Calculated properties

PBEsol gives rhombohedral ScInN2 (R-3m) (-0.75% axial strain in the [0001] direction) (remark: without LO-TO splitting) a highest zone-center phonon frequency of 584 cm-1.
PET-OMAD-S (machine-learned potential) gives YSi2 (P6/mmm) (remark: without LO-TO splitting) a highest zone-center phonon frequency of 421 cm-1.
PET-MAD-S 1.6 (machine-learned potential) gives tetragonal RuO2 (P4_2/mnm) (-0.5% axial strain in the [001] direction) (remark: without LO-TO splitting) a highest zone-center phonon frequency of 695 cm-1. In experiments on unstrained RuO2 (rutile, P42/mnm), the highest zone-centre phonon is 716 cm⁻¹ (single crystal, B2g, highest of Raman-active modes only, Raman scattering).
GFN1-xTB (tight binding) predicts that gamma-CuBr ((001) in-plane biaxial strain of +3%) (remark: without LO-TO splitting) has a highest zone-center phonon frequency of 166 cm-1. Measurements on unstrained CuBr (F-43m) find a highest zone-centre phonon of 135 cm⁻¹ (77 K, inelastic neutron scattering).
PET-OMat-S (machine-learned potential) gives orthorhombic ZrTi2VSi4 (Pmmm) (remark: without LO-TO splitting) a highest zone-center phonon frequency of 399 cm-1.
r2SCAN+D3(BJ) predicts that monoclinic BiBr (C2/m) (remark: without LO-TO splitting) has a highest zone-center phonon frequency of 150 cm-1.
PBE predicts that rhombohedral ZnAl (R-3m) (remark: without LO-TO splitting) has a highest zone-center phonon frequency of 242 cm-1.
PET-OMat-S (machine-learned potential) predicts that orthorhombic CoNiCu2 (Pmm2) (remark: without LO-TO splitting) has a highest zone-center phonon frequency of 273 cm-1.
SevenNet-l3i5+D3(BJ) (machine-learned potential) predicts that monoclinic ZnHg5S6 (Pm) (remark: without LO-TO splitting) has a highest zone-center phonon frequency of 302 cm-1.
PBEsol gives trigonal Ga2PAs (P3m1) (remark: without LO-TO splitting) a highest zone-center phonon frequency of 350 cm-1.
PET-OMat-S (machine-learned potential) gives tetragonal LaCoPdSi2 (I-4m2) (remark: without LO-TO splitting) a highest zone-center phonon frequency of 341 cm-1.
PBEsol gives tetragonal Ti2ZrSi2 (I4/mmm) (remark: without LO-TO splitting) a highest zone-center phonon frequency of 509 cm-1.